At the r2SCAN level, the (100) surface of Ga5As2Sb3 (space group Imm2) (8.4 Å film) shows a mean distance to the closest neighbouring atom of 2.519 angstrom, a z_max − z_min of the slab's atomic positions of 7.104 angstrom and a minimum interatomic distance of 2.429 angstrom.
At the PET-OMAD-S+D3(BJ) (machine-learned potential) level, GaInS2 (space group No. 160) shows a bulk modulus B of 39 GPa.
According to r2SCAN+D4, a (100) slab of Al2InSb3 (space group No. 119) (11.1 Å slab) has a conduction band minimum below the vacuum level of 4.1 eV.
According to PBEsol, Pb5S2Se3 (space group No. 139) has a unit-cell edge length a of 4.263 angstrom, a unit cell dimension c of 30.10 angstrom, a theoretical density of 8.115 g/cc, a mean distance to the closest neighbouring atom of 2.967 angstrom and a minimum interatomic distance of 2.922 angstrom.
According to HSE06@PBE, neutral interstitial S in I2SSb2Se (space group No. 31) (24-atom simulation cell) has a computed width of the largest electronic gap close to EF of 1.617 eV and a computed occupied-unoccupied gap of 1.617 eV.
According to PET-OMAD-S (machine-learned potential), a neutral vacancy on the Zr sublattice in HfNZr (space group No. 31) (24-atom host supercell, chemical potentials taken from the elemental phases) has a defect formation enthalpy ΔHf of 3.5 eV.
According to PET-MAD-S 1.6+D3(BJ) (machine-learned potential), a (11-20) slab of NNaSn (space group No. 186) (10.0 Å slab) has a specific surface energy of 1.0 J/m².
At the r2SCAN level, ZrTi3Si4 (space group Cmc21) shows a unit-cell edge length a of 7.354 angstrom, a unit cell dimension b of 10.17 angstrom and a unit cell dimension c of 6.653 angstrom.
At the PBE+D3(BJ) level, a sheet of TaNbWSe4S2 (space group Cm) (2 layers) (remark: doubtful: the gap is so narrow that the bands may be crossed or inverted) shows a computed minimum vertical band gap of 0.190 eV.
According to r2SCAN, Co3Fe3P4 (space group No. 25) has a DOS near EF (about ±0.4 eV) of 0.559 states/eV per atom, a near-EF spin polarization of -57.29 % and a maximum local spin moment of 2.022 Bohr magnetons.
At the PW91 level, In2SeTe (space group No. 123) shows a DOS near EF (about ±0.2 eV) of 0.451 states/eV per atom and a ⟨vF⟩ of 8.257 10⁵ m/s.
According to WC, L10 AuPd has a direction-averaged Drude plasma frequency of 6.194 eV, an ωp (basal plane) of 6.369 eV, a ħω_p,c of 5.830 eV, a (ρλ)_avg over directions of 9.673 10⁻¹⁶ Ω m², a (ρλ)_ab of 8.668 10⁻¹⁶ Ω m² and a c-axis resistivity–mean free path product of 12.60 10⁻¹⁶ Ω m².
At the PBEsol level, Na2S3 (space group No. 36) shows a cell volume per atom of 21 Å³ per atom.
According to r2SCAN, a neutral vacancy on the O sublattice (site 5 of 6) in NbO8Ti3 (space group No. 25) (24-atom simulation cell) has an average outward movement of the atoms coordinating the defect site of 0.010 angstrom and a maximum atomic displacement in the host lattice of 0.170 angstrom.
According to PBE, a (110) slab of CrHfN3Zr (space group No. 107) (4.5 Å slab) has a magnetic moment of 0.5 μB per atom.
In experiments on InP (F-43m), the volume is 25.03 Å³/atom (diffraction). At the PBEsol level, rock-salt InP (space group Fm-3m) shows a cell volume per atom of 20 Å³ per atom.
At the PBE level, a (10-10) thin film of NNb (thickness ≈ 8 Å, Mo substituted for the outermost Nb) (remark: doubtful) shows a maximum local spin moment of 0.833 Bohr magnetons.
According to PET-OMAD-S (machine-learned potential), a (10-10) slab of C2TaY (space group No. 166) (5.6 Å slab) has a specific surface energy of 3.0 J/m².
According to PBE+D3(BJ), an isolated sheet of In2SSe (space group No. 160) (2 layers thick) (remark: doubtful) has an ionisation energy of 6.0 eV.
At the PBEsol level, Al2CS (space group No. 160) shows a cell volume per atom of 15 Å³ per atom.
As measured, undoped HfO2 (monoclinic, P21/c) has a band gap of 5.7 eV. According to HSE06, a neutral O vacancy (4-fold site) in monoclinic HfO2 (space group P21/c) (24-atom cell) has a computed width of the largest electronic gap close to EF of 2.701 eV and a computed occupied-unoccupied gap of 2.343 eV.
Experimentally, CNb (Fm-3m) has a mean surface energy of 2.35 J/m². At the r2SCAN level, a (110) slab of B1 CNb (6.3 Å slab) shows a specific surface energy of 3.2 J/m².
At the HSE06@PBE level, a (100) slab of BGeLiO4 (space group No. 82) (11.4 Å slab) shows a computed energy gap of 5.2 eV.
According to r2SCAN, HfZr4N5 (space group I4/m) has a unit-cell edge length a of 7.230 angstrom and a unit cell dimension c of 4.575 angstrom.